First-principles data

Calculations on beta-tellurium(VI) oxide (at a pressure of 4 GPa) with PET-OMAD-S (machine-learned potential) yield a volume of 11.7 Å³ per atom. Experimentally, TeO3 (R-3c) at ambient pressure has a volume of 11.35 Å³/atom (diffraction).
With r2SCAN meta-GGA, we obtain for CoNbVO6 (space group P1) a net moment of 0.33 μB per atom.
Calculations on Al2CO (aluminium monoxycarbide) (space group R-3m) (ε_biax = +2% in the (11-20) plane) with DFT (PBEsol) yield an energy relative to the unstrained cell of 10.02 meV/atom and a mean in-plane stress, positive in tension of 7.760 GPa.
With PET-MAD-S 1.6 (machine-learned potential), we obtain for In6P3As2Sb (space group Pmm2) an elastic Debye temperature of 244.9 K.